First-principles data

| Compound | Space group | System | lab value | Method | Remark | Computed energy band gap [eV] |
|---|---|---|---|---|---|---|
| Li2TaNbO6 | R3 | +2.25% [11-20]/[0001] shear strain | - | PBE | - | 3.48 |
| InGa2P2As | P3m1 | - | - | RPBE | - | 0.87 |
| CoPdGe2 | Pmn2_1 | +3% [100] uniaxial strain, lateral dimensions fixed | - | PBEsol | - | 0.00 |
| 3C-silicon carbide | F-43m | +3% biaxial (111) strain at constant perpendicular cell length | unstrained SiC (3C, F-43m): band gap 2.23 eV | HSE06 | - | 2.12 |
| In3Al2P5 | R3m | - | In3Al2P5 (alloy, P63mc): band gap 2.23 eV (nanostructure, 300 K, photoluminescence) | HSEsol | - | 1.84 |
| SiGeO4 | Cmmm | (001)-plane biaxial strain: -0.75% | - | GW (G0W0@PBE) | - | 5.68 |
| AlB3N4 | Pmm2 | - | - | GFN1-xTB (tight binding) | doubtful: it relaxed to a cell whose proportions differ from the given one's by over 8% | 0.65 |
| ZrWSn2S4 | P-6m2 | (0001)-plane biaxial strain: +0.75% | - | rev-vdW-DF2 | - | 0.00 |
| CeO | Fm-3m | -1% biaxial strain in the (111) plane | - | PBE+SOC | - | 0.00 |
| gallium(II) sulfide (GaS) | - | 2D slab | - | HSE06 | - | 3.38 |
| zinc-blende CdS | F-43m | +1.5% shear strain between [001] and [110] | unstrained CdS (sphalerite, F-43m): band gap 2.4 eV | PBEsol | - | 0.94 |
| CdHgS2 | P-4m2 | +2% [110] uniaxial strain, lateral dimensions fixed | - | PBE0@PBE | - | 1.80 |